Y2Co2Si2C (space group C2/m) by DFT-r2SCAN -> magnetic moment per atom 0.00 Bohr magnetons per atom
Ti4ZnAl5 (space group P4/m) by DFT-r2SCAN -> theoretical band gap E_g 0.00 eV
monoclinic Y2PdGe (space group P2_1/m) by r2SCAN+rVV10 -> magnetic moment per atom 0.00 Bohr magnetons per atom
tetragonal Ti4VSiSb2 (space group I4/mcm) by r2SCAN+rVV10 -> V/N 16.8 A^3/atom
Ni3RhAl4 (space group P4/mmm) by DFT-r2SCAN -> V/N 12.1 A^3/atom
(110) tetragonal CrTiNbO6 surface (space group P4_2nm) by HSE06, as a correction to r2SCAN+U+rVV10 (remark: the crystal distorts in a learned potential) -> IP_HSE06 8.09 eV, EA (HSE06, most stable surface) 4.76 eV
(103) monoclinic Ba5Bi5O13 surface (space group C2) by DFT-r2SCAN -> surface energy γ 0.43 J/m2
tetragonal AgBiF4 (space group I4_1/amd) by r2SCAN+rVV10 -> magnetic moment per atom 0.00 Bohr magnetons per atom
triclinic BaSrCeBiO6 (space group P-1) by r2SCAN+rVV10 -> G 52 GPa, Young's modulus 135 GPa
(11-23) rhombohedral Pd4Al3Ge surface (space group R3) by DFT-r2SCAN -> surface energy γ 1.44 J/m2
monoclinic Sc2PtGe (space group P2_1/m) by DFT-r2SCAN -> G 57 GPa, Young's modulus 145 GPa
cubic MgTiPt2 (space group Fm-3m) by DFT-r2SCAN -> ΔE_f -0.92 eV/atom
GeSiSe3 (space group P21/c) by DFT-HSE06 -> theoretical direct band gap 2.36 eV, theoretical E_g^SOC 2.33 eV
Gd2ZrO5 (space group Cmcm), interstitial H by DFT-r2SCAN -> H binding energy (one added atom) -1.65 eV, ΔV_rel(H_i) -1.3 Å^3, total magnetic moment of the cell with one extra H atom relative to the pristine cell 1 Bohr magnetons
double perovskite Ba2MgMoO6 by DFT-HSE06 -> theoretical direct band gap 3.51 eV, theoretical E_g^SOC 3.45 eV; vs observed: band gap 2.7 eV (powder, diffuse reflectance)
(110) tetragonal Rh2MoO6 surface (space group P4_2/mnm) by r2SCAN+rVV10 -> surface energy γ 1.41 J/m2
perovskite gadolinium scandate by DFT-HSE06 -> theoretical direct band gap 6.19 eV, theoretical E_g^SOC 6.16 eV
(211) tetragonal Ca7MgTi8O24 surface (space group I-4m2) by DFT-r2SCAN -> surface energy γ 1.20 J/m2
orthorhombic ZnInAsSe (space group Pca2_1) by DFT-r2SCAN -> V/N 25.6 A^3/atom
NaSmTe2 (space group R-3m) by DFT-HSE06 (remark: 4f levels left out) -> theoretical band gap E_g 1.78 eV
orthorhombic holmium chromite (HoCrO3) (space group Pnma) by r2SCAN+rVV10 -> ΔE_f -3.31 eV/atom
chalcopyrite silver aluminium sulfide by HSE06+D3 -> V/N 20.5 A^3/atom; vs observed: volume 20.80 Å³/atom (diffraction)
(011) orthorhombic Ba2MgAl7 surface (space group C222) by r2SCAN+rVV10 -> surface energy γ 0.98 J/m2
Ga2GeTe (space group I-42d) by DFT-PBEsol -> V/N 26.3 A^3/atom